Calculated properties

Au2InPd2Sb (P-4m2); HSE; theoretical bandgap 0.00 eV
CdSn2As2 (R-3m); r²SCAN; volume 24.7 A^3/atom
Cs2GeCl5Br (I4mm), ε_[110] = +1.6%, uniaxial; HSE; theoretical direct band gap 3.211 eV
ordered In0.2Ga0.8N (I-4m2); r2SCAN+SOC; electron effective mass 0.14 m_0
Ba3SrMg2P4 (Cm); vdW-DF3-opt2; heat of formation -1.07 eV atom⁻¹
PbCd3TeSSe2 (Cm); r²SCAN (remark: without LO-TO splitting); highest-frequency Γ mode without LO–TO splitting 259 1/cm
YGaAl3N5 (Imm2); GGA-PBEsol; static dielectric constant κ 10.7
ZrS2 (Fd-3m), on the lattice of TiS2; TASK; theoretical bandgap 0.43 eV; vs measured: unstrained ZrS2 (1T octahedral layered, P-3m1): band gap = 1.68 eV
In5N2AsSb2 (R3m); GGA-PBEsol; lattice constant a 4.048 angstrom; unit cell dimension c 52.25 angstrom; calculated density 6.183 g/cm3; mean nearest-neighbour distance 2.414 angstrom
A15 Ta3Sn, ε_[111] = -1%, uniaxial; PET-OMAD-S (machine-learned potential); volume 18.1 A^3/atom; vs measured: unstrained Ta3Sn (Pm-3n): volume = 18.36 Å³/atom (diffraction)
MgSc2CSn (P4/mmm); BEEF-vdW (remark: without LO-TO splitting); highest-frequency Γ mode without LO–TO splitting 577 1/cm
Zr3CuGa5 (P-62m); GGA-PBEsol (remark: without LO-TO splitting); highest-frequency Γ mode without LO–TO splitting 232 1/cm